formula & space group & system & functional & remark & result & experiment \\
\hline
KRbAg$_{2}$O$_{4}$ & Amm2 & pressure: 10 GPa & HSE06 & - & calculated direct band gap 2.646 eV & - \\
Na$_{2}$Li$_{2}$TiO$_{4}$ & C2/m & - & HSE06 & - & calculated direct band gap 4.196 eV & - \\
GeS2 & P41212 & - & GLLB-SC & - & calculated direct band gap 3.637 eV & - \\
Y$_{2}$BiSbO$_{8}$ & Cmmm & - & PBEsol & doubtful: two programs disagree under PBEsol & calculated direct band gap 0.332 eV & - \\
NaAg$_{3}$ZrSe$_{4}$ & P-43m & - & evGW0@r²SCAN & - & calculated direct band gap 2.663 eV & - \\
chalcopyrite ZnSnN2 & I-42d & - & optB88-vdW & doubtful: the gap is so narrow that the bands may be crossed or inverted & calculated direct band gap 0.141 eV & - \\
AlSe & R3m & - & PBEsol+D3(BJ) & - & calculated direct band gap 2.080 eV & - \\
SbVO4 & I41/amd & - & WC & - & calculated direct band gap 1.556 eV & - \\
Al$_{6}$P$_{5}$As & P3m1 & - & HSE03 & - & calculated direct band gap 2.829 eV & - \\
CaF$_{2}$ & Fm-3m & [110] axis strained uniaxially by +1.5% & CAM-B3LYP & - & calculated direct band gap 12.83 eV & unstrained CaF2 (fluorite, Fm-3m): smallest direct gap 11.7 eV (single crystal, Γ15-Γ1 interband transition, above exciton peak, reflection spectra) \\
LaBrClI & Pm & +3.38% shear deformation between [100] and [010] & LDA (VWN) & - & calculated direct band gap 2.476 eV & - \\
B$_{3}$As$_{2}$Sb & Imm2 & [010] axis strained uniaxially by -1.5% & r²SCAN & - & calculated direct band gap 1.549 eV & - \\
CaS3 & Aea2 & -0.75% biaxial strain in the (001) plane & HSE06 & - & calculated direct band gap 1.923 eV & - \\
K$_{2}$NaBi & P6$_{3}$/mmc & -3% isotropic strain within the (0001) plane & r²SCAN & - & calculated direct band gap 0.387 eV & - \\
TiSiC$_{2}$ & P-4m2 & +2.4% [100] uniaxial strain, lateral dimensions fixed & r²SCAN & - & calculated direct band gap 0.885 eV & - \\
MgSiO$_{3}$ post-perovskite & Cmcm & [010] axis strained uniaxially by -1% & r²SCAN & - & calculated direct band gap 6.104 eV & unstrained MgSiO3 (enstatite, Pbca): band gap 8.8 eV (300 K, normal-incidence specular reflectance) \\
GaAlSe$_{3}$ & R3c & - & PBEsol & - & calculated direct band gap 0.344 eV & - \\
ceria (CeO$_{2}$) & - & under biaxial strain of +1.5% in the (111) plane, other dimensions fixed & HSE06 & - & calculated direct band gap 3.630 eV; strain-induced change in total energy 7.358 meV/atom; mean biaxial stress (tension positive) 6.249 GPa & unstrained CeO2 (cubic fluorite, Fm-3m): smallest direct gap 3.27 eV (powder, UV-vis absorption) \\
AgCuCdSiTe4 & I-4 & +1% biaxial strain in the (110) plane & r²SCAN+SOC & - & calculated direct band gap 0.395 eV & - \\
YVO$_{4}$ & P2/c & keeping the InVO$_{4}$ lattice & HSE12s & - & calculated direct band gap 4.021 eV & unstrained YVO4 (I41/amd): band gap 3.5 eV (host of activated phosphor) \\
Cs$_{2}$K$_{2}$OAt$_{2}$ & I4/mmm & - & PBE0 & - & calculated direct band gap 2.962 eV; Voigt–Reuss–Hill shear modulus 4.62 GPa; Young's modulus E in the Hill approximation 12.03 GPa; elastic tensor component C$_{11}$ 21.29 GPa; elastic tensor component C$_{12}$ 10.66 GPa; elastic tensor component C$_{13}$ 3.55 GPa & - \\
SnPbSi$_{2}$O$_{8}$ & P2/m & - & AM05 & - & calculated direct band gap 0.638 eV & - \\
Li$_{2}$AlGaI$_{8}$ & C2 & [001] axis strained uniaxially by +0.75% & HSE06 & - & calculated direct band gap 3.814 eV & - \\
H$_{2}$SeCl & P1 & pressure: 4 GPa & r²SCAN0 & - & calculated direct band gap 4.368 eV & - \\